## Nd7S6Cl9 [P2/c]
HSE06 results
remark: 4f levels left out
calculated minimum vertical gap between the valence and conduction bands: 2.99 eV

## Hg3As2Br2 [P-1]
r²SCAN+rVV10 results
average volume of mercury atoms by Bader partitioning: 26.8 Å3
average volume of arsenic atoms by Bader partitioning: 24.5 Å3
average volume of bromine atoms by Bader partitioning: 31.4 Å3

## Ni2IrSn4 intermetallic [C2/m]
r²SCAN results
number of electrons in occupied 3d states per Ni atom: 8.9
EF-referenced center of mass of the occupied Ni 3d partial DOS: -1.91 eV
number of electrons in occupied 5d states per Ir atom: 8.2
EF-referenced center of mass of the occupied Ir 5d partial DOS: -2.71 eV
number of electrons in occupied 5s states per Sn atom: 1.5
EF-referenced center of mass of the occupied Sn 5s partial DOS: -7.54 eV

## MgCoAl4 [Pmma]
r²SCAN results
average Bader charge of Mg: 1.56 e
average Bader charge of Co: -4.82 e
average Bader charge of Al: 0.82 e

## Tl3MnO6 (thallium manganese oxide) [R-3]
HSE06 results
calculated energy gap: 0.0 eV

## CsGdZnO3 [Cmcm]
HSE06 results
calculated energy gap: 4.4 eV

## Ti2SbSe6 [C2/m]
r²SCAN+rVV10 results
Ti-3d N(EF) per eV per Ti atom: 0.40
Sb-5s N(EF) per eV per Sb atom: 0.27
Sb-5p N(EF) per eV per Sb atom: 0.023
Se-4p N(EF) per eV per Se atom: 0.17

## CaSi2B2O8 [P-1]
r²SCAN results
stiffness coefficient c45: -6.9 GPa
stiffness coefficient c46: 9.2 GPa
stiffness coefficient c56: -6.3 GPa

## Y2CF [P2/m]
r²SCAN results
E_f: -1.8 eV/atom

## ZrPdPt4 intermetallic [C2/m]
r²SCAN results
ε2^inter(0.5 eV): 93
ε2^inter(0.75 eV): 66
ε2^inter(1 eV): 58
ε2^inter(1.25 eV): 46
ε2^inter(1.5 eV): 31
ε2^inter(2 eV): 21

## La2Rh3Sb2 [I213]
r²SCAN results
remark: metallic, and in good metals electrons carry most of the heat
ratio of bulk modulus to shear modulus: 2.47
longitudinal wave speed cL: 3.74 km s⁻¹
shear-wave speed cs: 1.92 km s⁻¹
vm: 2.15 km s⁻¹
Debye temperature (ΘD): 223 K
minimal lattice thermal conductivity (k_min): 0.51 W/m·K

## BaAl2S4 (barium aluminum sulfide) [P4/nbm]
r²SCAN+rVV10 results
first-neighbor distance r(Al–S): 2.26 Å
first-neighbor distance r(Ba–S): 3.27 Å

## ZrCoGe (zirconium cobalt germanide) [P-62m]
r²SCAN results
average Bader charge of Zr: 1.55 e
average Bader charge of Co: -0.35 e
average Bader charge of Ge: -1.21 e

## SmCuSn [P63/mmc]
r²SCAN results
average volume of samarium atoms by Bader partitioning: 20.0 Å3
average volume of copper atoms by Bader partitioning: 18.6 Å3
average volume of tin atoms by Bader partitioning: 30.0 Å3

## Ba4GeSeBr2 [P2/m]
r²SCAN+rVV10 results
reflectance at 450 nm: 18 %
reflectance at 550 nm: 22 %
reflectance at 633 nm: 20 %
reflectance at 650 nm: 20 %

## Mg2Pd2Sn intermetallic [Immm]
r²SCAN results
ρλ along the worst axis: 20.1 ×10⁻¹⁶ Ω m²

## W [Im-3m]
r²SCAN results
free-carrier plasma frequency: 7.46 eV
square root of the mean-square Fermi velocity: 9.54 ×10⁵ m/s
resistivity–mean free path product (ρλ): 8.98 ×10⁻¹⁶ Ω m²
measured: plasma energy 6.2 eV (295 K, Drude fit); W (Im-3m): product of resistivity and mean free path 10.1 10⁻¹⁶ Ω m² (film, by Fuchs' model, Fuchs-Sondheimer fit of resistivity against thickness)

## double perovskite Ca2ScOsO6
r²SCAN shifted to the HSE06 gap results
calculated absorption threshold measured from the band-gap energy: 0.61 eV
direct-transition absorption onset at α = 10 × 10⁴ cm⁻¹: 2.91 eV
α_dir(589 nm): 0.00 per μm
ideal solar cell efficiency η (thickness L = 0.5 μm, direct absorption): 7.0 %

## Hf3NiRh2Ga3 intermetallic [P-62m]
r²SCAN results
Hf-5d N(EF) per eV per Hf atom: 0.45
Ni-3d N(EF) per eV per Ni atom: 0.35
Rh-4d N(EF) per eV per Rh atom: 0.36
Ga-4s N(EF) per eV per Ga atom: 0.017
Ga-4p N(EF) per eV per Ga atom: 0.30

## Sc2HfNi3 intermetallic [Cmmm]
r²SCAN results
stiffness coefficient c44: 41.8 GPa
stiffness coefficient c55: 52.7 GPa
stiffness coefficient c66: 44.9 GPa

## Ta4W3Al intermetallic [Pmmm]
r²SCAN results
average Bader charge of Ta: 0.57 e
average Bader charge of W: -0.82 e
average Bader charge of Al: 0.18 e

## Fe2Ni8Pd intermetallic [C2/m]
r²SCAN results
net magnetization: 1.1 Bohr magnetons per atom

## LaMg2H7 (lanthanum magnesium hydride) [P4_12_12]
r²SCAN results
average Bader charge of La: 1.85 e
average Bader charge of Mg: 1.69 e
average Bader charge of H: -0.75 e

## PtB (platinum boride) [P-3m1]
r²SCAN results
stiffness coefficient c11: 282 GPa
stiffness coefficient c12: 180 GPa
stiffness coefficient c13: 143 GPa
stiffness coefficient c33: 433 GPa
stiffness coefficient c44: 68.9 GPa
stiffness coefficient c14: 13.4 GPa

## CsPuSnI6 (cesium plutonium tin iodide) [P312]
r²SCAN+rVV10 shifted to the HSE06 gap results
refractive index at 589 nm (E ⊥ c): 2.09
refractive index at 589 nm for light polarized along c: 2.02

## La2MnSnO6 (lanthanum manganese tin oxide) [R-3]
r²SCAN+U results
electron effective mass: 0.70 mₑ

## C13H14ClN3O2 [P2_1]
r²SCAN+rVV10 results
electron effective mass: 7.40 mₑ

## Ba6AgI5 (barium silver iodide) [C2/m]
r²SCAN+rVV10 results
DOS at EF: 0.52 per eV per atom

## CsCeP2S6 [P2_1/c]
r²SCAN+rVV10 results
calculated minimum vertical gap between the valence and conduction bands: 0.99 eV

## CrSb2Se4 [C2/m]
r²SCAN+rVV10 results
ρλ along the worst axis: 156 ×10⁻¹⁶ Ω m²
spin polarisation of the current: 100 %

## BaNi2Cu3 intermetallic [Cmcm]
r²SCAN results
Vzz(Ba): -14.0 ×10²¹ V/m²
electric field gradient asymmetry η at the barium nucleus: 0.03
magnitude of the Ba quadrupole coupling constant: 79.6 MHz
highest ν_NQR(Ba): 39.8 MHz
Vzz(Ni): -0.51 ×10²¹ V/m²
electric field gradient asymmetry η at the nickel nucleus: 0.86

## BaNi5Ga3 intermetallic [Cmcm]
r²SCAN results
volume-normalised absorption cross-section of a small spherical particle in water over 400–700 nm: 22 μm²/μm³
volume-normalised absorption cross-section of a small spherical particle in water over 700–1350 nm: 4.9 μm²/μm³